DFT results

r²SCAN gives monoclinic Sr₅As₂S₂ in C2/m a formation energy per atom of -1.8 eV atom⁻¹. r²SCAN gives hexagonal Hf₃CrN₅ in P6̄m2 a maximum magnetic moment on an individual atom of 2.12 μB, a magnetisation μ_0M of 0.00 T and an E(lowest non-FM order) − E(FM) of -58 meV per magnetic atom. r²SCAN+DMFT at 600 K with a fixed double counting predicts that tetragonal Ti₄Fe₂N₃ in P4/mmm (double counting: fixed, bands: r2scan, kelvin: 600) has a proportion of states on the magnetic ions at the poorer edge of the DMFT band gap, defined as 0 if the gap is absent or set by a broad band of 0.00 %. r²SCAN predicts that triclinic CuNiW₂ in P1 has a formation energy per atom of 0.0 eV atom⁻¹. r²SCAN gives Fe2AgGe in P-1 a crystal density of 8.47 g cm⁻³, an energy above the convex hull of competing phases of 46 meV per atom, an E_coh of 4.02 eV atom⁻¹ and a density of states at the Fermi level of 0.35 per eV per atom. r²SCAN gives triclinic PbNaCs₄NS₃ in P1 a theoretical bandgap of 1.3 eV. r²SCAN gives the (211) surface of willemite-II Si3N4 in I-43d (remark: may be polar) a surface energy of 3.1 J/m2. Experiment gives Si3N4 (phase not stated) a mean surface energy of 1.8 J/m² (powder, clean, not oxidised). r²SCAN+rVV10 predicts that monoclinic IrMgAs₂Se₆ in P2₁ has a mean atomic volume of 21 Å^3/atom. r²SCAN predicts that monoclinic NiW₂Ti in P2₁/m has a formation energy per atom of -0.2 eV atom⁻¹. r²SCAN predicts that tetragonal Al₅N₄ in I4̄m2 has a magnetization M of 0.0 Bohr magnetons per atom. r²SCAN predicts that tetragonal Ti₃Zn₂O₈ in P4̄ has a compression modulus of 50 GPa. r²SCAN+rVV10 predicts that trigonal Zn₂Ni₂CoP₂S₂ in P3m1 has a crystal density of 5.11 g cm⁻³, an energy above the convex hull of competing phases of 152 meV per atom, an E_coh of 4.07 eV atom⁻¹ and a density of states at the Fermi level of 0.35 per eV per atom. r²SCAN gives triclinic CoSr₅P₄ in P1 a crystal density of 3.53 g cm⁻³, an energy above the convex hull of competing phases of 56 meV per atom, an E_coh of 3.82 eV atom⁻¹ and a density of states at the Fermi level of 0.12 per eV per atom. r²SCAN+rVV10 predicts that CuInAlTe4 in P21/m has a theoretical bandgap of 0.0 eV. r²SCAN predicts that orthorhombic Ga₃Cr₄V₂N₃ in Cmcm has a mean atomic volume of 12 Å^3/atom. r²SCAN+U+rVV10 gives trigonal Sc₂NiSbO₆ in P3̄1m a crystal density of 4.97 g cm⁻³, an energy above the convex hull of competing phases of 336 meV per atom and a density of states at the Fermi level of 0.18 per eV per atom. r²SCAN predicts that monoclinic MoTiZn₂N₄ in Pm has a formation energy per atom of -0.6 eV atom⁻¹. r²SCAN predicts that Gd2GeO5 in P21/c has a mean atomic volume of 14 Å^3/atom. r²SCAN+rVV10 gives Ti2Se5 in Cmcm a crystal density of 4.84 g cm⁻³, an energy above the convex hull of competing phases of 73 meV per atom, an E_coh of 4.38 eV atom⁻¹ and a density of states at the Fermi level of 0.04 per eV per atom. HSE06 predicts that Zn3Fe2Ga4Te12 in I-42m has a theoretical E_g (direct) of 1.21 eV and a theoretical E_g^SOC of 1.14 eV. PBEsol+DMFT at 600 K with a fixed double counting gives cubic Co₇B in Im3̄m (double counting: fixed, bands: pbesol, kelvin: 600) a proportion of states on the magnetic ions at the poorer edge of the DMFT band gap, defined as 0 if the gap is absent or set by a broad band of 0.00 % and a DMFT average long-lived local moment per Co atom of 0.97 μB. r²SCAN gives Mn3OsB in P4mm a compression modulus of 144 GPa. r²SCAN+rVV10 predicts that rhombohedral MgCaSe₂ in R3̄m has a crystal density of 4.02 g cm⁻³, an energy above the convex hull of competing phases of 20 meV per atom and an E_coh of 4.24 eV atom⁻¹. r²SCAN+rVV10 gives monoclinic CoBi₂Te₅ in C2 (no spin) a formation energy per atom of -0.2 eV atom⁻¹. r²SCAN+U gives cubic Co₃O₄ in Fd3̄m a maximum magnetic moment on an individual atom of 2.45 μB, a magnetisation μ_0M of 0.00 T and an E(lowest non-FM order) − E(FM) of -17 meV per magnetic atom. As measured, it has an ordered moment of 3.4 μB (spinel, for Co, neutron diffraction). HSE06 gives SrRu2O6 in P-31m a theoretical E_g (direct) of 2.48 eV. Measurements on SrRu2O6 (P-31m) find a band gap of 0.4 eV (single crystal, 10 K, Ru L3 RIXS). HSE06 gives monoclinic TiInPrBaO₆ in Pc (remark: 4f levels left out) a theoretical E_g (direct) of 4.84 eV and a theoretical E_g^SOC of 4.78 eV. r²SCAN+rVV10 predicts that orthorhombic MoSiO₅ in Pnma has a mean atomic volume of 13 Å^3/atom. r²SCAN gives tetragonal Ga₃Mn₂ in P4/mmm a magnetization M of 0.0 Bohr magnetons per atom. HSE06 gives tetragonal MoAlLaNaO₆ in P4/nmm a maximum magnetic moment on an individual atom of 0.44 μB, a magnetisation μ_0M of 0.00 T and an E(lowest non-FM order) − E(FM) of -20 meV per magnetic atom. r²SCAN+rVV10 predicts that monoclinic Bi₂FeW in Pm has a mean atomic volume of 24 Å^3/atom. r²SCAN+rVV10 gives Cu2Ge2Te3 in R3 a crystal density of 5.99 g cm⁻³, an energy above the convex hull of competing phases of 37 meV per atom, an E_coh of 3.47 eV atom⁻¹ and a density of states at the Fermi level of 0.01 per eV per atom.